We ran r2SCAN+D3(BJ) on a nanosheet of AsP2Sb (space group P1, no. 1) (2 layers) and found that its calculated minimum direct band gap is 0.342 eV. We ran HSEsol on HfO4Sn (space group Pnc2, no. 30) and found that its calculated minimum direct band gap is 4.720 eV. When a (100) slab of ZrSiO4 (zirconium orthosilicate) (space group I-4m2, no. 119) (3.7 Å film) is calculated with RPBE, the calculated minimum direct band gap is 4.152 eV. We ran DFT (LDA) on a nanosheet of Sb2Se3 (antimony triselenide) (space group Pnma, no. 62) (1 layer) and found that its calculated minimum direct band gap is 0.797 eV. Experiment gives bulk Sb2Se3 (orthorhombic, Pnma) a smallest direct gap of 1.17 eV (298 K). We ran vdW-DF-cx on a (111)-oriented vacancy-ordered double perovskite cesium tin(IV) bromide surface (space group Fm-3m, no. 225) (12.5 Å film) and found that its calculated minimum direct band gap is 1.507 eV. We ran HSE06@PBE on a nanosheet of ordered Hf0.5Zr0.5S2 (space group C2/m, no. 12) (1 layer) and found that its calculated minimum direct band gap is 2.230 eV. We ran DFT (PBE) on the (11-20) surface of Ga3PAsSb (space group P3m1) (8.2 Å film) and found that its calculated minimum direct band gap is 1.118 eV. We ran rev-vdW-DF2 on a (110)-oriented chalcopyrite lithium indium telluride surface (space group I-42d, no. 122) (4.6 Å film) and found that its calculated minimum direct band gap is 1.697 eV. As measured, bulk LiInTe2 (chalcopyrite, I-42d) has a band gap of 1.46 eV. We ran hybrid DFT (HSE06) on C2SiTi (space group P6_3mc, no. 186) and found that its calculated minimum direct band gap is 1.895 eV. When a (11-20)-oriented ordered AlAs0.5Sb0.5 surface (space group R3m, no. 160) (6.3 Å film) is calculated with HSE06@PBE, the calculated minimum direct band gap is 0.714 eV. When a (11-20)-oriented w-boron nitride surface (space group P6_3mc, no. 186) (7.7 Å film) is calculated with HSE06@PBE, the calculated minimum direct band gap is 5.752 eV. In the lab, BN (hexagonal (layered), P63/mmc) shows a smallest direct gap of 6.42 eV (film, 300 K, photocurrent excitation spectroscopy). When a (11-20)-oriented ordered Hg0.25Mg0.75S0.5Se0.5 surface (space group P3m1, no. 156) (8.3 Å film) is calculated with r2SCAN+D3(BJ), the calculated minimum direct band gap is 2.446 eV. When a (100)-oriented α-arsenic tritelluride surface (space group C2/m, no. 12) (20.9 Å film) is calculated with DFT (PBEsol), the calculated minimum direct band gap is 0.634 eV. Experimentally, bulk As2Te3 (monoclinic, C2/m) has a band gap of 1.0 eV (0 K). We ran DFT (PBE) on a (11-20)-oriented ordered InP0.4As0.6 surface (space group R3m, no. 160) (8.6 Å film) and found that its calculated minimum direct band gap is 0.937 eV. In experiments on InP0.4As0.6 (alloy, F-43m), the band gap is 0.79 eV (film, 77 K, photoluminescence). When a nanosheet of STeW (space group R3m, no. 160) (1 layer) is calculated with PBE+D3(BJ), the calculated minimum direct band gap is 1.674 eV. We ran DFT (r2SCAN) on a (110)-oriented cubic indium(III) phosphide surface (space group F-43m, no. 216) (8.4 Å film) and found that its calculated minimum direct band gap is 1.546 eV. When bulk InP (F-43m) is measured, the band gap is 1.42 eV. We ran DFT (PBE) on the (100) surface of Ga2AlP3 (space group I-4m2) (7.7 Å film) and found that its calculated minimum direct band gap is 1.824 eV. We ran PBE0+D3(BJ)-ATM on a (110)-oriented rutile titania surface (13.0 Å film) and found that its calculated minimum direct band gap is 4.427 eV. Experimentally, bulk TiO2 (rutile, P42/mnm) has a smallest direct gap of 3.2 eV. We ran r2SCANh on a (010) slab of TlVO3 (thallium metavanadate) (space group Pbcm, no. 57) (21.9 Å film) and found that its calculated minimum direct band gap is 3.690 eV. When ScInO3 (space group R-3) is calculated with DFT (PBEsol), the calculated minimum direct band gap is 3.609 eV. We ran rev-vdW-DF2 on the (100) surface of SnSi3 (space group C2/m) (13.2 Å film, hydrogen-capped) and found that its calculated minimum direct band gap is 0.919 eV. When a (100)-oriented ordered Ge0.25Si0.75 surface (space group Pmn2_1, no. 31) (3.9 Å film, hydrogen-capped) is calculated with HSE06@PBE, the calculated minimum direct band gap is 4.037 eV. We ran DFT (PBE) on a (11-20)-oriented ClFPb surface (space group P6_3/mmc, no. 194) (4.3 Å film) and found that its calculated minimum direct band gap is 3.815 eV. Experimentally, bulk ClFPb (P4/nmm) has an optical gap of 4.59 eV (single crystal, transmission edge). When the (010) surface of Al4PAs2Sb (space group Cm) (8.1 Å film) is calculated with optB88-vdW, the calculated minimum direct band gap is 1.501 eV.